{"compound": "Pb2CdBeS4", "space_group": "P3m1, trigonal", "method": "WC", "hole mass (harmonic mean over directions) [m_e]": 1.259}
{"compound": "CaRhCoSnSi", "space_group": "Imm2, orthorhombic", "method": "SevenNet-0 (machine-learned potential)", "shear modulus (Hill average) [GPa]": 27.42, "Young's modulus (Hill average) [GPa]": 74.53, "Poisson's ratio (Hill average)": 0.359, "longitudinal speed of sound in a polycrystal [km/s]": 4.489, "transverse speed of sound in a polycrystal [km/s]": 2.106, "elastic Debye temperature [K]": 265.8}
{"compound": "C12H8AgN5O3", "space_group": "C2, monoclinic", "system": "at 1 GPa", "method": "r2SCAN+D3(BJ)-ATM", "volume [Å³ per atom]": 10, "measured": "C12H8AgN5O3 (C2) at ambient pressure: volume = 11.46 Å³/atom (293 K, diffraction)"}
{"compound": "PdPt2Sb2", "space_group": "R-3m, rhombohedral", "system": "uniaxial [11-20] strain of +2%, laterally clamped", "method": "r2SCAN meta-GGA", "mean distance to the nearest neighbour [Å]": 2.662, "shortest distance from Sb to its first shell of neighbours [Å]": 2.630, "longest distance from Sb to its first shell of neighbours [Å]": 2.846}